compound, symmetry, theory, atomic volume [Å³ per atom], measured
K8Mg8RhBi7, P4mm, r2SCAN+rVV10, 32.1, -
KTb2I7, #12, r2SCAN+rVV10, 45.1, -
MgPt3Sn5, #44, GGA-PBEsol, 21.7, -
NiThO, #63, GGA-PBEsol, 16.5, -
SrCuAuO4, #15, HSE, 13.0, -
La5Y3O12, #199, HSE, 16.9, -
stannite CZTS, -, HSE, 20.2, "Cu2ZnSnS4 (I-4): volume = 20.02 Å³/atom (293 K, diffraction)"
In2AlN3, Cc, r2SCAN+rVV10, 13.5, -
GdTi(BO3)2, #2, r2SCAN+U, 10.9, -
TiW2N4, #164, r²SCAN, 11.0, -
Ni4(Se2O7)(SeO4)3, Amm2, r2SCAN+U+rVV10, 12.2, -
Li4Ho3ScTe8, #166, r2SCAN+rVV10, 27.5, -
Ga2TeSe, #187, r2SCAN+rVV10, 27.5, -
Lu2Zr2O7, #12, r²SCAN, 15.8, -
KGaSe2, C2/c, r²SCAN, 28.6, -
BeF2, I4/mcm, r2SCAN+rVV10, 10.9, BeF2 (P6222): volume = 12.43 Å³/atom (diffraction)
SnAs3, R-3m, r²SCAN, 24.4, -
NbTeBr, #12, r2SCAN+D4, 26.8, -
Li2PtAl2, #166, GGA-PBEsol, 14.2, -
Al4Si4C7, #166, r²SCAN, 10.8, -
Hf3Os2Sb2, #139, r²SCAN, 21.7, -
Hf14Ru20Ga11, #87, r²SCAN, 15.7, -
SrCaHf2O6, R3, r2SCAN+rVV10, 13.3, -
Ba32OTe31, #160, r2SCAN+rVV10, 43.0, -